NaPdVF6 (space group P31c) was studied in r2SCAN meta-GGA, where its maximum site-projected spin moment equals 1.660 Bohr magnetons.
Within DFT-LDA, CaMnS3 (space group P63mc) (on the lattice of SrMnS3) is found to have a maximum site-projected spin moment of 2.624 Bohr magnetons.
Within DFT (PBEsol), calcite-type CNiO3 is found to have a maximum site-projected spin moment of 1.515 Bohr magnetons. As measured, CNiO3 (R-3c) has an ordered moment of 1.9 μB (for Ni, at 4.5 K, by neutron diffraction, on a powder).
Within PBE+U, AlFeO6Y2 (space group #225) (at 5 GPa) is found to have a maximum site-projected spin moment of 4.322 Bohr magnetons.
CrO4V-III was studied in rSCAN, where its maximum site-projected spin moment equals 2.815 Bohr magnetons. In experiments on it, the ordered moment is 2.1 μB (CrO4V type, for Cr, neutron diffraction).
Within DFT (PBE), a sheet of VCl3 (remark: not the ground state) is found to have a maximum site-projected spin moment of 1.764 Bohr magnetons.
Within PBE+U, CrMn2O7P (space group #8) is found to have a maximum site-projected spin moment of 4.380 Bohr magnetons.
Within HSE06 hybrid DFT, CrHfN3Zr (space group #156) (under uniaxial strain of +1.5% in the [1-100] direction) is found to have a maximum site-projected spin moment of 2.463 Bohr magnetons.
Within r2SCAN meta-GGA, CrKLaO4 (space group #67) is found to have a maximum site-projected spin moment of 2.110 Bohr magnetons.
pyrochlore In2Mn2O7 (ferromagnetic order) was studied in HSE06 hybrid DFT, where its maximum site-projected spin moment equals 3.028 Bohr magnetons.
Within DFT (PBEsol), an atomically thin sheet of H2MnO2 (isotropic in-plane strain of +2%) is found to have a maximum site-projected spin moment of 4.498 Bohr magnetons and a mean in-plane 2D stress (positive = tensile) of 1.445 N/m.
Within PBE+U, KNa2Co2O4 (space group Fdd2) is found to have a maximum site-projected spin moment of 2.890 Bohr magnetons.
Within HSEsol, SrCaMn2O5 (space group Pmmm) is found to have a maximum site-projected spin moment of 3.363 Bohr magnetons.
R-phase BiFeO3 was studied in DFT (PBE), where its maximum site-projected spin moment equals 3.522 Bohr magnetons. As measured, it has an ordered moment of 4.11 μB (rhombohedrally distorted perovskite, single crystal, for Fe).
Within r2SCAN meta-GGA, B2MnO6Sr2 (space group #14) is found to have a maximum site-projected spin moment of 4.550 Bohr magnetons.
AlCu2Mo (space group #216) (in the NiCu2Al lattice) was studied in DFT (PBE) (remark: doubtful), where its maximum site-projected spin moment equals 0.695 Bohr magnetons.
AgCs2F6Ti (space group #225) (at 3 GPa) was studied in DFT-LDA, where its maximum site-projected spin moment equals 0.876 Bohr magnetons.
Within PBE+U, Mn3O4Tl (space group #225) is found to have a maximum site-projected spin moment of 4.200 Bohr magnetons.
CoCu2Se4Sn (space group #5) was studied in HSE06 hybrid DFT, where its maximum site-projected spin moment equals 2.491 Bohr magnetons.
Within PBE+U, SrAgMnF6 (space group C2/c) is found to have a maximum site-projected spin moment of 3.850 Bohr magnetons.
CrF7Rb3 (space group #127) was studied in PBE+U, where its maximum site-projected spin moment equals 2.000 Bohr magnetons.
Lu2Fe3Co4B3 (space group P6/mmm) was studied in DFT (PBE), where its maximum site-projected spin moment equals 1.920 Bohr magnetons.
Within HSE03, SbVO4 (space group Cmmm) (on the lattice of SbNbO4) is found to have a maximum site-projected spin moment of 1.418 Bohr magnetons.
Within DFT (PBEsol), BiHo (space group #225) (sheared by +1.5% between the [110] and [001] axes) is found to have a maximum site-projected spin moment of 3.651 Bohr magnetons and a shear stress of 0.158 GPa. Experimentally, BiHo (Fm-3m) has an ordered moment of 10.3 μB (for Ho, give or take 0.6, at a low temperature, by neutron diffraction, on a single crystal).